{"formula": "BaAg2As2", "sg": "I4/mmm", "xc": "PBE", "a-axis length [Å]": 4.586, "unit-cell parameter c [Å]": 11.40, "D_calc [g cm⁻³]": 6.965, "⟨dNN⟩ [Å]": 2.860, "average distance d_avg from Ba to the 16 nearest atoms [Å]": 3.580, "experimental value": "a = 4.603, c = 10.867 Å (single crystal, 295 K, single-crystal and powder X-ray diffraction)"}
{"formula": "Sn3GeSi2N8", "sg": "C2", "xc": "PBE", "a-axis length [Å]": 9.864, "b lattice parameter [Å]": 7.200, "unit-cell parameter c [Å]": 6.854}
{"formula": "anatase-type zirconium oxide", "xc": "LDA", "a-axis length [Å]": 3.950, "unit-cell parameter c [Å]": 10.54, "D_calc [g cm⁻³]": 4.975, "⟨dNN⟩ [Å]": 2.041, "minimum atomic pair distance r_min [Å]": 2.041, "experimental value": "ZrO2 (phase not stated): density 5.76 g/cm³"}
{"formula": "Sc5InN6", "sg": "P-3m1", "case": "Cd substituting for Sc (site 3 of 3), 1 in 15", "xc": "PBEsol", "a-axis length [Å]": 3.204, "unit-cell parameter c [Å]": 15.57, "average bond length at the dopant site (6 nearest neighbors) [Å]": 2.394, "lattice volume change on a per-atom basis [%]": 0.999}